## ordered Mg0.5Cd0.25Zn0.25O in #115, (001) biaxial strain, ε_∥ = +3%, ε_⊥ = 0
DFT-LDA results
energy relative to the unstrained cell: 18.41 meV/atom
mean in-plane stress, positive in tension: 7.411 GPa

## Cu2Li3 in #69
r2SCAN meta-GGA results
density of states within about 0.4 eV of the Fermi level: 0.336 states/eV per atom
highest zone-centre vibration of the computed cell: 446.1 cm⁻¹

## Ag3Al5 in #10
EAM (force field) results
remark: doubtful: it relaxed to a cell whose proportions differ from the given one's by over 8%
bulk modulus: 101 GPa

## BeLiO4V in #82, (100) biaxial strain, ε_∥ = +2.25%, ε_⊥ = 0
r2SCAN meta-GGA results
lowest optical phonon at the zone centre (negative if imaginary): 217.5 cm⁻¹
mean electronic relative permittivity: 3.282
long-wavelength refractive index (mean over directions): 1.812

## CoB2 in P63/mmc
HSEsol results
volume: 7 Å³/atom

## ordered Cd0.5Zn0.5S0.75Se0.25 in #25
AM05 results
formation energy: -0.6 eV/atom

## BaCaAuAg in F-43m
DFT-LDA results
formation energy: -0.4 eV/atom

## B3Ca5FO9 in #8
DFT (PBEsol) results
volume: 12 Å³/atom
experimental value: volume 12.59 Å³/atom (diffraction)

## Mo2NbRu in #40
r2SCAN meta-GGA results
volume: 16 Å³/atom

## ordered Ga0.25Al0.75Sb0.75As0.25 in #25, (100) plane strained biaxially by -1.5%
revTPSS results
volume: 27 Å³/atom

## B2CrV in #38, under an applied pressure of 5 GPa
PET-MAD-S 1.6 (machine-learned potential) results
lowest optical phonon at the zone centre (negative if imaginary): 285.7 cm⁻¹

## AlGeTa4 in #97
WC results
density of states within about 0.2 eV of the Fermi level: 0.614 states/eV per atom

## Co3Mn in #221
PET-OMat-S (machine-learned potential) results
remark: without LO-TO splitting
highest zone-center phonon: 266 cm-1

## Mo2TaTi in #47
r2SCAN+SOC results
volume: 16 Å³/atom

## InN4Sc2Y in #10
MN15-L results
calculated smallest direct gap: 1.267 eV

## Nb4NiRu in #10
SG4 results
density of states within about 0.4 eV of the Fermi level: 1.075 states/eV per atom

## ordered Hf0.5Zr0.5TiSi in #8
optB88-vdW results
density of states within about 0.2 eV of the Fermi level: 0.518 states/eV per atom

## CPbSi4 in #44
optB88-vdW results
calculated band gap: 0.0 eV

## ordered Sr0.5Ca0.5Te in #123
DFT-LDA results
calculated smallest direct gap: 1.355 eV

## TiHfGe in P4/nmm
DFT-LDA results
remark: doubtful: it includes the strain energy of another functional's geometry
formation energy: -0.5 eV/atom

## Fe2Ni2Tl in #166
TM results
magnetic moment: 1.3 μB/atom

## ordered In0.8Al0.2P in #119
LC-ωPBE results
calculated smallest direct gap: 6.392 eV
experimental value: In0.8Al0.2P (P63mc): band gap 1.8 eV (nanostructure, 300 K, broad cathodoluminescence peak assigned to the shell)

## Pt3Ir3GeSi2 in P-62m
HSE03+SOC results
density of states within about 0.2 eV of the Fermi level: 0.547 states/eV per atom

## CrMoPt8 in #83
WC results
density of states within about 0.2 eV of the Fermi level: 1.118 states/eV per atom
spin polarisation near the Fermi level: 4.36 %
largest spin moment on one atom: 2.188 μB